First-principles data

luzonite-type Ga₀.₇₅Al₀.₂₅As | PET-OMAD-S (machine-learned potential) | volume: 22.8 Å³/atom
Ag2HgSn (F-43m) | DFT-PBEsol | volume: 20.2 Å³/atom
tetragonal PbCdSSe (P4/mmm) | PET-OMat-S (machine-learned potential) | volume: 25.6 Å³/atom
orthorhombic ordered Ga₀.₅Al₀.₅P₀.₇₅As₀.₂₅ (Amm2), +2.4% uniaxial strain parallel to [010] | GFN1-xTB (tight binding) | volume: 22.3 Å³/atom
cubic ErHgSn (F4̄3m) | SevenNet-0 (machine-learned potential) | volume: 27.2 Å³/atom
trigonal Hg₃S₂Se (P3m1) | Stillinger-Weber (force field) | volume: 26.1 Å³/atom
HfTiTaN3 (P3m1) | MACE-MPA-0 (machine-learned potential) | volume: 10.7 Å³/atom
hexagonal TaSSe (P6̄m2) | PBE+D3(BJ) | volume: 20.1 Å³/atom
LaBiAl2O6 (P4/mmm) | MACE-MPA-0 (machine-learned potential) | volume: 11.1 Å³/atom
FeCoB2 (P21/m) | MACE-MPA-0 (machine-learned potential) | volume: 7.8 Å³/atom
monoclinic Ge₃Bi₂Se₃Te₃ (C2/m) | DFT-PBE | volume: 29.5 Å³/atom
tetragonal ordered W₀.₅Mo₀.₅O₃ (P4/mmm), at p = 2.5 GPa | DFT-r2SCAN | volume: 13.6 Å³/atom
MgLa2BiO6 (R-3) | DFT-PBEsol | volume: 14.0 Å³/atom
C11b NbSi₂ | DFT-PBE | volume: 14.9 Å³/atom [observed: NbSi2 (P6222): volume = 14.60 Å³/atom (diffraction)]
4H-ZnSe (P6₃mc) | Stillinger-Weber (force field) | volume: 22.8 Å³/atom [observed: ZnSe (F-43m): volume = 22.76 Å³/atom (diffraction)]
cubic TaGe (F4̄3m) | DFT-r2SCAN | volume: 24.6 Å³/atom
orthorhombic ordered Hf₀.₂₅Ti₀.₇₅O₂ (Cmmm), (001) plane strained biaxially by +0.5% | DFT (LDA) | volume: 10.7 Å³/atom
monoclinic ordered Zr₀.₂₅Ti₀.₇₅Si (Pm), (001) plane strained biaxially by +1.5% | DFT-PBEsol | volume: 15.5 Å³/atom
monoclinic TlCrMn₂O₆ (P2₁/c) | PBE+U | volume: 12.4 Å³/atom
rhombohedral ScSbSe₂Te (R3m), +1.5% uniaxial strain parallel to [11̄00] | PBE+D3(BJ) | volume: 26.4 Å³/atom
tetragonal InGa₂AsSb₂ (I4̄m2) | DFT-PBEsol | volume: 28.4 Å³/atom
orthorhombic TiCl₂Br₂ (Cmmm) | PBE+D3(BJ) | volume: 35.3 Å³/atom
trigonal ordered Ga₀.₅Al₀.₅N (P3m1) | DFT-r2SCAN | volume: 10.9 Å³/atom
monoclinic CoAu₂Cu (C2/m), at p = 12 GPa | CHGNet 0.3.0 (machine-learned potential) | volume: 14.2 Å³/atom
monoclinic ordered W₀.₅Mo₀.₅S₀.₂₅Se₁.₇₅ (Pm), (001) plane strained biaxially by +1.5% | r²SCAN+D3(BJ) | volume: 20.7 Å³/atom
Sn2Ge3Si3 (Cm), +1.6% uniaxial strain along [001] | GFN1-xTB (tight binding) | volume: 25.1 Å³/atom
trigonal Ba₃CaTa₂O₉ (P3̄m1) | DFT (LDA) | volume: 14.1 Å³/atom
trigonal ZrPCl (P3m1), (0001) plane strained biaxially by +2.4% | r²SCAN+rVV10 | volume: 24.8 Å³/atom
rhombohedral TaMo (R3̄m), (0001) plane strained biaxially by +3% | EAM (force field) | volume: 17.3 Å³/atom
trigonal SiC (P3m1) | DFT-PBE | volume: 10.5 Å³/atom [observed: SiC (R3m): volume = 10.35 Å³/atom (diffraction)]
orthorhombic PAsO₄ (Pnma) | DFT (LDA) | volume: 11.5 Å³/atom [observed: volume = 12.71 Å³/atom (diffraction)]
orthorhombic ordered TlCl₀.₅I₀.₅ (Amm2), (001) plane strained biaxially by -2.4% | optB88-vdW | volume: 35.3 Å³/atom